Simulation summary

intermetallic Mg3Y3Ir2Zn (space group P31m, no. 157), La at the Y position, 1 in every 9 substituted / BEEF-vdW / mean density of states in a window of roughly ±0.4 eV centred on E_F 0.654 states/eV per atom
HfSnO4 (hafnium tin oxide) (space group P2/c, no. 13), (001) slab, 10.5-Å-thick slab / DFT (LDA) / ionisation energy 7.06 eV
Zr3GaN (zirconium gallium nitride) (space group Cmcm, no. 63), H at the N position, 1 in every 6 substituted / hybrid DFT (HSE06) / mean density of states in a window of roughly ±0.4 eV centred on E_F 0.439 states/eV per atom
RbHgBr3 (rubidium mercury bromide) (space group C2/m, no. 12), (001) slab, 10.2-Å-thick slab / DFT-PBEsol / EA 3.88 eV
intermetallic W3MoCr2 (101) (space group P4/mmm, no. 123), 8.7-Å-thick slab / DFT (r2SCAN) / average distance from each atom to its closest neighbor 2.540 Å / film thickness (nucleus to nucleus) 7.335 Å / shortest interatomic distance 2.465 Å
intermetallic Ti3Ir (space group Fm-3m, no. 225) / DFT-PBEsol / calculated electronic band gap 0.00 eV; vs measured: Ti3Ir (Pm-3n): band gap = 0 eV (a metal, no gap)
intermetallic Ti5Ni6Al (001) (space group Immm, no. 71), 12.0-Å-thick slab / vdW-DF2 / work function 4.23 eV
intermetallic SrLa5In6 (space group Immm, no. 71), neutral interstitial In, 24 atoms/cell / BLYP / mean density of states in a window of roughly ±0.4 eV centred on E_F 0.790 states/eV per atom